Calculated properties

According to PBE0@PBE, zinc-blende gallium phosphide (under biaxial strain of -2.4% in the (001) plane) has a calculated direct gap E_g,dir of 3.633 eV. When unstrained GaP (F-43m) is measured, the smallest direct gap is 2.78 eV (E0 end point of the alloy series). According to PET-OMat-S+D3(BJ) (machine-learned potential), rock-salt BaTe (Fm-3m) (-1% biaxial strain in the (110) plane) has an average volume per atom of 42.2 Å3/atom. In the lab, unstrained BaTe (Fm-3m) shows a volume of 42.62 Å³/atom (diffraction). At the GGA-PBEsol level, NaNGeO (R3m) shows an average volume per atom of 17.5 Å3/atom. According to PET-MAD-S 1.6 (machine-learned potential), hcp rhenium (under biaxial strain of -2.4% in the (0001) plane) has an average volume per atom of 14.2 Å3/atom. Measurements on unstrained Re (P63/mmc) find a volume of 14.71 Å³/atom (diffraction). According to GGA-PBEsol, diamond cubic silicon (Fd-3m) has an average volume per atom of 20.1 Å3/atom. When it is measured, the volume is 20.02 Å³/atom (diffraction). According to PET-OMAD-S (machine-learned potential), Hf3ZrC4 (Pm-3m) has a speed of sound (shear waves, polycrystal) of 3.674 km/s and an elastic-constant Debye temperature T_D of 523.4 K. At the LDA (VWN) level, TiAlRu2 (P4/mmm) shows a calculated energy gap of 0.00 eV. At the GGA-PBEsol level, rhombohedral BTO (R3m) shows an average volume per atom of 12.8 Å3/atom. As measured, it has a volume of 12.84 Å³/atom (diffraction). According to PET-MAD-S 1.6 (machine-learned potential), vacancy-ordered double perovskite rubidium hexachloroplatinate (at the lattice parameters of Cs2PtCl6) has a polycrystalline longitudinal elastic wave velocity v_l of 2.019 km/s, a speed of sound (shear waves, polycrystal) of 1.235 km/s and an elastic-constant Debye temperature T_D of 129.7 K. At the GGA-PBEsol level, rock-salt strontium telluride (under biaxial strain of -1.2% in the (110) plane) shows a crystallographic density D_x of 5.036 g/cm³, an average nearest-neighbor distance of 3.264 angstrom, a shortest Sr nearest-neighbour distance of 3.264 angstrom, a distance from strontium to the furthest atom in its first coordination sphere of 3.298 angstrom and a strain perpendicular to the (110) plane of 0.847 %. In experiments on unstrained SrTe (rock-salt, Fm-3m), the density is 4.83 g/cm³. At the PET-OMat-S (machine-learned potential) level, BAlSb2 (P-4m2) shows an average volume per atom of 24.1 Å3/atom. At the GGA-PBEsol level, zinc-blende gallium arsenide (F-43m) (uniaxial strain ∥ [001]: +3%) (remark: doubtful: the gap is so narrow that the bands may be inverted) shows an electron effective mass of 0.02 mₑ. In experiments on unstrained GaAs (zinc blende, F-43m), the electron mass is 0.067 m_e (0 K).